Calculated properties

Q: What does PBEsol give for a neutral As vacancy (next to 6 Hf) in HfZrSbAs in P-3m1 (32-atom cell, from the pure elements)?
A: The formation energy E_f is 4.31 eV.

Q: What does PBEsol give for Ni₁₂Pt₂Ge₇ in P-6?
A: The electronic DOS in a window of about ±0.4 eV centered on the Fermi energy is 0.534 states/eV per atom.

Task: estimate the SCAN+rVV10 result for TaIr in Pmma.
Answer: electronic DOS in a window of about ±0.4 eV centered on the Fermi energy 0.721 states/eV per atom

Q: What does r2SCAN give for a germanium dopant on a silicon site (Ge_Si) (site 4 of 4) in Ni₃Co₅Si₄ in Pm (1 out of 8)?
A: The substitution energy E_sub is 1.02 eV.

Q: What does HSE06 give for an In₃PAs₂(100) slab in Imm2 (6.4 Å thick film)?
A: The computed energy band gap is 1.12 eV.
Experimentally, bulk In3PAs2 (alloy, F-43m) has a band gap of 0.7 eV (0 K, transmission edge and photoluminescence).

Q: What does LDA give for a neutral selenium-site vacancy (V_Se) (next to 3 Sb) in a sheet of InSbSSe₂ (35 atoms/cell) (remark: doubtful)?
A: The E_vac − E_VBM is 5.45 eV.

Task: estimate the PBEsol result for Zr6RuSn2 in P-62m.
Answer: electronic DOS in a window of about ±0.4 eV centered on the Fermi energy 0.990 states/eV per atom

Task: estimate the r2SCAN result for a neutral palladium interstitial (Pdᵢ) in ZnPd₅Hf in P4/mmm (28 atoms/cell).
Answer: electronic DOS in a window of about ±0.4 eV centered on the Fermi energy 0.455 states/eV per atom

Task: estimate the PBEsol+U result for a neutral chromium-site vacancy (V_Cr) (6-fold site) in Cr₃KO₈ in P-1 (36 atoms/cell).
Answer: total spin moment per cell 3 μ_B and largest atomic spin magnetic moment 1.706 μ_B

Task: estimate the AM05 result for a silver dopant on a copper site (Ag_Cu) (site 4 of 4) in Al₄Cu₄Mo₃ in Cm (1 out of 12).
Answer: electronic DOS in a window of about ±0.4 eV centered on the Fermi energy 0.534 states/eV per atom

Task: estimate the PBEsol result for P substituting for S in Cu3AlS4 in I-42m (1 in 16).
Answer: electronic DOS in a window of about ±0.4 eV centered on the Fermi energy 0.576 states/eV per atom

Task: estimate the vdW-DF2 result for an ordered GaAs₀.₈Sb₀.₂(100) slab in I-4 (18.2 Å thick film).
Answer: CBM depth below vacuum 3.98 eV

Q: What does HISS give for an ultrathin sheet of Sn₂HfSe₆ in R-3 (2 layers thick) (remark: doubtful: this k-mesh is coarse for a metal)?
A: The CBM depth below vacuum is 5.61 eV.

Q: What does GAM give for Bi₂LaLi₃ in C2/m (remark: doubtful: the gap is so narrow that the bands may be crossed or inverted)?
A: The computed energy band gap is 0.04 eV.

Task: estimate the PBEsol result for a neutral palladium-site vacancy (V_Pd) in Ni₂PdSc in P4/mmm (32 atoms/cell).
Answer: average nearest-neighbor outward relaxation at the defect site -0.044 angstrom and maximum atomic displacement in the host lattice 0.120 angstrom

Task: estimate the PBEsol result for MnMg₁₃ in C2/m (remark: not the ground state).
Answer: atomic volume 21.7 Å³ per atom

Task: estimate the r2SCAN result for ZnIrY in P31m.
Answer: unit cell dimension a 7.075 angstrom and unit cell dimension c 3.921 angstrom

Task: estimate the r2SCAN result for a neutral strontium-site vacancy (V_Sr) (next to 12 Al and 4 Sr) in ordered Sr₀.₇₅Ca₀.₂₅Al₂ in P3m1 (36 atoms/cell).
Answer: electronic DOS in a window of about ±0.4 eV centered on the Fermi energy 0.461 states/eV per atom

Task: estimate the MS2 result for Ca substituting for Na in NaAgF4 in Fmmm (1 in 4).
Answer: total spin moment per cell 1 μ_B and largest atomic spin magnetic moment 0.145 μ_B

Task: estimate the HSE06 result for Mo₃Ti₅ in Pmm2.
Answer: atomic volume 16.3 Å³ per atom

Task: estimate the PBEsol result for Cu₂AuPd₅ in I4/mmm.
Answer: B_0 191 GPa

Task: estimate the SCAN+rVV10 result for a phosphorus dopant on a selenium site (P_Se) (site 1 of 4) in 6R-tantalum(IV) selenide (1 out of 16) (remark: doubtful: the cells may differ in a second way, such as a distortion that only some of them made, so their differences needn't come from the stated change).
Answer: electronic DOS in a window of about ±0.4 eV centered on the Fermi energy 0.487 states/eV per atom

Task: estimate the r2SCAN-L result for BaGeAs in P-6m2 (remark: doubtful: it includes the strain energy of another functional's geometry).
Answer: formation energy per atom -0.71 eV/atom

Q: What does HSE06 give for InSc₃O in Pm-3m?
A: The electronic DOS in a window of about ±0.4 eV centered on the Fermi energy is 0.567 states/eV per atom.

Q: What does MACE-MPA-0 (machine-learned potential) give for a neutral tin-site vacancy (V_Sn) (10-fold site) in Sn₅NiY₃ in P31m (27-atom cell, chemical potentials of the pure elements)?
A: The formation energy E_f is 0.72 eV.

Task: estimate the PBEsol result for the (111) face of nickel (Ni) (6.0 Å thick film).
Answer: mean nearest-neighbour (NN) spacing 2.425 angstrom, height difference between the highest and lowest nuclei in the film 3.941 angstrom and shortest interatomic distance 2.425 angstrom

Q: What does r2SCAN+D3(BJ)-ATM give for Ag substituting for Cu in CuInTe2 in I-42d (1 in 8)?
A: The substitution energy E_sub is 0.07 eV.

Q: What does SevenNet-0+D3(BJ) (machine-learned potential) give for Sn₂HfBa₃O₉ in P-3m1?
A: The C44 is 90.05 GPa and the Hill-averaged Poisson ratio is 0.251.

Task: estimate the LDA result for a germanium dopant on an antimony site (Ge_Sb) (7-fold site) in BaSbH in P1 (1 out of 12) (remark: doubtful).
Answer: total spin moment per cell 0.002 μ_B and largest atomic spin magnetic moment 0.000 μ_B

Q: What does WC give for AlNi₂Si₂Ge in P2₁ (remark: doubtful: it includes the strain energy of another functional's geometry)?
A: The formation energy per atom is -0.43 eV/atom.

Task: estimate the mBEEF result for the (101) surface of MgHf2Ir3 in P4/mmm (9.0 Å film).
Answer: WF 3.75 eV

Q: What does r2SCAN give for the (0001) surface of PdCu3Ga3 in P63/m (8.3 Å film)?
A: The mean nearest-neighbour (NN) spacing is 2.561 angstrom, the height difference between the highest and lowest nuclei in the film is 6.612 angstrom and the shortest interatomic distance is 2.533 angstrom.